Computed values

1. NbWTe4, two-dimensional (2D) nanosheet, uniaxially strained in-plane by +0.75%, normal to a shortest lattice vector: PET-OMat-S (machine-learned potential) strain energy Es 0.339 meV atom⁻¹, uniaxial stress (tension positive) 0.386 N/m
2. rhombohedral LaOF: PBEsol average volume per atom 15.5 A^3/atom [experiment: volume = 15.96 Å³/atom (diffraction)]
3. InGaP2 (P3m1): GFN1-xTB (tight binding) average volume per atom 24.1 A^3/atom
4. ZnLu2O4 (I4/mmm): AM05 (remark: doubtful: it includes the strain energy of another functional's geometry) E_form -2.63 eV atom⁻¹
5. Al3PAs2 (P3m1), +0.5% biaxial strain in the (11-20) plane: PBEsol direction-averaged hole mass mh (harmonic mean) 0.280 m₀
6. Fe4N (P-43m): PBEsol average volume per atom 10.5 A^3/atom [experiment: volume = 10.89 Å³/atom (diffraction)]
7. AlBN2 (P3m1), (0001) in-plane biaxial strain of +3%: PBEsol min. optical phonon freq. at Γ (imag. as negative) 299.4 cm⁻¹, mean electronic dielectric constant ε∞ 4.972
8. Pb2ZnCl6 (I4/mmm): rVV10 average volume per atom 24.4 A^3/atom